Computed values

tetragonal WBaO<sub>4</sub> | vdW-DF3-opt2, under hydrostatic pressure | bulk modulus 63 GPa [lab value: bulk modulus = 57 GPa (scheelite, powder x-ray diffraction under pressure)]
InSb | MS2 | longitudinal speed of sound 3.51 km/s | transverse speed of sound 1.92 km/s | Debye temperature 193 K [lab value: longitudinal speed of sound = 3.7 km/s, transverse speed of sound = 1.91 km/s (293 K), Debye temperature = 202 K]
scheelite-type BaMoO4 [I41/a] | BLYP (remark: without LO-TO splitting) | top optical phonon 857 cm⁻¹ [lab value: highest zone-centre phonon = 892 cm⁻¹ (spontaneous Raman)]
half-Heusler BiPtLu [No. 216] | r2SCAN, corrected for spin-orbit coupling | energy of formation -1.04 eV per atom
inverse spinel Fe<sub>2</sub>NiO<sub>4</sub> [No. 74] | PBE0 | isotropic shear modulus 79.2 GPa | isotropic Young's modulus 210 GPa | isotropic Poisson's ratio 0.326 [lab value: Fe2NiO4 (Fd-3m): Young's modulus = 180 GPa, Poisson's ratio = 0.327 (polycrystal, 298 K); Fe2NiO4 (trevorite, Fd-3m): shear modulus = 71.3 GPa (ultrasonic)]
Ta<sub>2</sub>K<sub>3</sub>AsS<sub>11</sub> [No. 9] | r2SCAN+D3 | calculated least direct gap 2.19 eV [lab value: optical gap = 2.21 eV (powder, electronic absorption spectroscopy)]
In<sub>2</sub>Na<sub>2</sub>GeSe<sub>6</sub> [No. 9] | optB88-vdW | lattice constant a 12.849 Å | lattice constant b 8.141 Å | lattice constant c 12.974 Å | cell angle β 109.09 degrees
Heusler Pd2HfAl [Fm-3m] | AM05 | energy of formation -0.83 eV per atom
half-Heusler NiMnSb | HSE06 | lattice constant a 5.931 Å [lab value: a = 5.904 Å (half-Heusler)]
rock-salt MnO [Fm-3m] | LAK | lattice constant a 4.462 Å [lab value: a = 4.43 Å (cubic)]
B1 YbAs | r2SCANh | calculated band gap 0.00 eV [lab value: band gap = 0 eV (a metal, no gap)]
L12 Pd3Sn [Pm-3m] | vdW-DF2 | energy of formation -0.35 eV per atom
type-I clathrate K<sub>4</sub>Si<sub>23</sub> | vdW-DF2 | lattice constant a 10.535 Å [lab value: a = 10.3 Å (single crystal)]
karrooite (Ti<sub>2</sub>MgO<sub>5</sub>) [No. 63] | MS2 | calculated band gap 3.21 eV [lab value: band gap = 3.6 eV (298 K)]
SnIrMn [No. 216] | HSEsol | volume 19.1 Å³ per atom [lab value: volume = 19.69 Å³/atom (diffraction)]
Ca<sub>5</sub>B<sub>3</sub>O<sub>9</sub>F [No. 8] | revPBE+D3 | lattice constant a 8.147 Å | lattice constant b 16.115 Å | lattice constant c 3.536 Å | cell angle β 100.67 degrees [lab value: a = 8.129, b = 16.051, c = 3.539 Å (diffraction structure determination, on the paper's own axes)]
V<sub>2</sub>NaO<sub>5</sub> [No. 59] | PBE0 | calculated band gap 2.29 eV [lab value: optical gap = 0.9 eV (single crystal, 300 K, ellipsometry)]
Ni2NbSn [Fm-3m] | HSE06 | lattice constant a 6.132 Å [lab value: a = 6.16 Å (experimental value quoted from Boff 1996)]
Tl3TaS4 [I-43m] | r2SCAN | cohesive energy 4.07 eV per atom
B2 MgY [No. 221] | optB86b-vdW | energy of formation -0.10 eV per atom [lab value: formation enthalpy = -0.1306 eV/atom (powder)]
rock-salt NaCl [Fm-3m] | PBEsol | longitudinal speed of sound 4.58 km/s | transverse speed of sound 2.63 km/s | Debye temperature 308 K [lab value: longitudinal speed of sound = 4.53 km/s (298 K), transverse speed of sound = 2.607 km/s (295 K, Voigt-Reuss-Hill average of measured elastic constants), Debye temperature = 281 K (rock salt)]
WOF<sub>4</sub> [No. 2] | r2SCAN | cohesive energy 5.13 eV per atom
NaGe3P3 [Pmc21], on the r2SCAN structure | an optimally tuned hybrid with spin-orbit coupling | calculated band gap 1.92 eV [lab value: band gap = 2.06 eV (powder, diffuse reflectance)]
L21 GaTiNi<sub>2</sub> | LAK | volume 13.0 Å³ per atom [lab value: volume = 12.71 Å³/atom (diffraction)]
rutile CoF<sub>2</sub> | PBE | lattice constant a 4.736 Å | lattice constant c 3.213 Å [lab value: a = 4.695, c = 3.179 Å (rutile)]
rock-salt BaSe [No. 225] | HSE06+D3 | elastic constant C33 104 GPa | elastic constant C44 15.6 GPa | elastic constant C66 15.6 GPa
orthorhombic gadolinium orthoferrite | PBE0 | isotropic shear modulus 89.7 GPa | isotropic Young's modulus 233 GPa | isotropic Poisson's ratio 0.299 | elastic constant C11 300 GPa | elastic constant C12 143 GPa | elastic constant C13 143 GPa
Ba2YTaO6 [Fm-3m], on the r2SCAN+rVV10 structure | r2SCAN (remark: of the electrons alone, at long wavelengths) | refractive index 2.06 | birefringence 0.000
titanite-type CaSi<sub>2</sub>O<sub>5</sub> | AM05 | volume 10.1 Å³ per atom [lab value: volume = 10.00 Å³/atom (diffraction)]
A15 SnV<sub>3</sub> [No. 223] | BEEF-vdW | net moment 0.00 μB per atom
BaZnOS [Cmcm], on the r2SCAN structure | QSGW with the vertex | calculated band gap 4.41 eV [lab value: optical gap = 3.9 eV (give or take 0.3, at an unstated temperature, by diffuse-reflectance spectroscopy)]
Ag<sub>5</sub>CsTe<sub>3</sub> [No. 136] | r2SCAN+rVV10 | lattice constant a 14.619 Å | lattice constant c 4.547 Å [lab value: a = 14.67, c = 4.6 Å]